1. NiAs-type NiBi [P63/mmc, hexagonal], As substituting for Bi (As_Bi), 1-in-16 replacement: GGA-PBE (remark: doubtful: it includes the strain energy of another functional's geometry) substitution energy -0.18 eV
2. monoclinic ordered Rb0.5Na0.5HO [Pm, monoclinic], neutral vacancy on the H sublattice (V_H) (site 2 of 2), 48-atom host supercell, chemical potentials taken from the elemental phases: PET-OMat-S (machine-learned potential) formation energy 2.61 eV
3. tetragonal tantalum silicide (Ta2Si) [I4/mcm, tetragonal], (101) surface, film thickness 3.9 Å: GGA-PBEsol work function Φ 4.20 eV
4. β-MnB: vdW-DF-C09 calculated band gap 0.00 eV; vs expt.: band gap = 0 eV (a metal, no gap)
5. hexagonal magnesium zinc oxide (MgZn2O3) [P63mc, hexagonal], Ni substituting for Zn (Ni_Zn) (site 1 of 2), 1-in-12 replacement: GGA-PBEsol substitution energy 2.55 eV
6. trigonal ordered Hf0.5Ti0.5SeTe [P3m1, trigonal]: r2SCAN+rVV10 near-Fermi-level density of states (DOS, window half-width ≈ 0.4 eV) 0.276 states/eV per atom
7. rhombohedral ordered SnSe0.2Te0.8 [R-3m, rhombohedral]: r²SCAN (remark: doubtful: it includes the strain energy of another functional's geometry) formation energy -0.29 eV per atom
8. hexagonal ytterbium carbide (YbC6) [P63/mmc, hexagonal], neutral vacancy on the Yb sublattice (V_Yb), supercell of 56 atoms: GGA-PBEsol average outward displacement of the defect's nearest neighbors 0.003 Å, max. displacement of host atoms 0.138 Å
9. trigonal ordered Ga0.5Al0.5Te [P3m1, trigonal]: PET-MAD-S 1.6+D3(BJ) (machine-learned potential) (remark: without LO-TO splitting) maximum zone-center phonon frequency (no LO-TO splitting) 393 cm⁻¹
10. monoclinic PdSeS [P21/c, monoclinic], neutral vacancy on the Pd sublattice (V_Pd) (site 2 of 2), 24-atom host supercell, chemical potentials taken from the elemental phases: rev-vdW-DF2 formation energy 1.31 eV
11. tetragonal niobium tungsten chromium phosphide (NbW2CrP2) [P4mm, tetragonal], Mn substituting for Nb (Mn_Nb), 1-in-4 replacement: GGA-PBE substitution energy 0.93 eV
12. hexagonal magnesium cadmium zinc telluride (MgCdZnTe3) [P63mc, hexagonal], (10-10) surface, film thickness 11.6 Å: GGA-PBE calculated E_g (direct) 1.610 eV
13. InGaZnO4 [R3m]: PBE+D3(BJ) calculated E_g (direct) 1.269 eV; vs expt.: InGaZnO4 (R-3m): band gap = 3.27 eV (powder, optical gap)
14. Mg3Zn2CdO6 [P31m], (10-10) surface, 10.0 Å film: SevenNet-0 (machine-learned potential) surface energy per unit area 1.07 J/m^2
15. Bi2O2Se [I4/mmm], neutral Bi vacancy, 25-atom cell, from the pure elements: DFT-LDA (remark: doubtful: it includes the strain energy of another functional's geometry) formation energy 4.57 eV
16. ScGaP2O8 [P-4]: SevenNet-l3i5 (machine-learned potential) (remark: doubtful: the cell and its end members may not have kept one structure) alloy formation enthalpy from the I-4 parent compounds ScPO4 and GaPO4 12.85 meV atom⁻¹
17. cubic cadmium oxide (CdO) [F-43m, cubic], (110) surface, film thickness 10.8 Å: r²SCAN (remark: doubtful: it includes the strain energy of another functional's geometry) surface energy per unit area 0.93 J/m^2; vs expt.: CdO (Fm-3m): mean surface energy = 0.5 J/m² (rough surface enthalpy from heat of dissolution of powder, heat of solution calorimetry)
18. tetragonal AlCu intermetallic [P4/mmm, tetragonal], Ag substituting for Al (Ag_Al), 1-in-16 replacement: GGA-PBE near-Fermi-level density of states (DOS, window half-width ≈ 0.4 eV) 0.261 states/eV per atom
19. B1 LiCl(110), film thickness 9.0 Å: r²SCAN ionization potential 6.93 eV
20. orthorhombic titanium molybdenum silicide (Ti2MoSi6) [C222, orthorhombic], (001) surface, film thickness 13.0 Å: PET-MAD-S 1.6 (machine-learned potential) surface energy per unit area 1.93 J/m^2
21. rhombohedral Al2NP [R-3m, rhombohedral]: PET-OMat-S (machine-learned potential) c44 89.95 GPa, Voigt-Reuss-Hill Poisson ratio ν_VRH 0.337, v_L (polycrystal) 7.987 km/s, S-wave velocity of the polycrystalline material 3.961 km/s, elastic Debye temperature θ_D 578.2 K
22. rhombohedral Cs6OBr3Cl [R-3c, rhombohedral]: r²SCAN average volume per atom 42.6 Å³ per atom
23. triclinic CaGe2O5: MACE-MPA-0 (machine-learned potential) (remark: doubtful) average volume per atom 11.9 Å³ per atom; vs expt.: volume = 11.35 Å³/atom (diffraction)
24. Sb2S2BrI [Pmn21], sheet, 2 layers: PBE0@PBE (remark: doubtful: the step to a band edge, which was taken from another method's bands, may not hold here) electron affinity (EA) 3.45 eV
25. cubic Ta(110) [Im-3m, cubic], film thickness 11.6 Å: BLYP surface energy per unit area 1.77 J/m^2; vs expt.: Ta (bcc, Im-3m): mean surface energy = 2.8 J/m²
26. CrSi [P213], (001) surface, 6.8 Å film: GGA-PBEsol (remark: doubtful) near-Fermi-level density of states (DOS, window half-width ≈ 0.2 eV) 0.897 states/eV per atom
27. orthorhombic ordered W0.5Mo0.5Si2 [Cmme, orthorhombic]: GGA-PBEsol calculated band gap 0.00 eV
28. SrSiO3 [Pm-3m], neutral O interstitial, 40-atom cell, from the pure elements: GGA-PBEsol formation energy 3.03 eV
29. TaW2Mo2N5 [P-6m2], Nb substituting for W, 1 in 8: GGA-PBE substitution energy -2.29 eV
30. monoclinic ordered Ta0.5Nb0.5As0.5P0.5(010) [Pc, monoclinic], film thickness 4.8 Å: GGA-PBE work function Φ 4.57 eV
31. orthorhombic Y2PF3 [Cmmm, orthorhombic], neutral vacancy on the F sublattice (V_F) (site 1 of 2), supercell of 24 atoms: GGA-PBEsol (remark: doubtful: the moment doesn't fit the electron count, so bands are partly filled on this k-mesh) calculated widest band gap in the vicinity of the Fermi level 0.933 eV, calculated occupied-unoccupied gap 0.000 eV
32. low cristobalite (SiO2), (001) surface, film thickness 7.0 Å: GGA-PBE (remark: doubtful: it includes the strain energy of another functional's geometry) surface energy per unit area 1.89 J/m^2; vs expt.: SiO2 (amorphous): mean surface energy = 0.259 J/m² (296 K, surface enthalpy, dried precipitated silica gel, heat of solution calorimetry)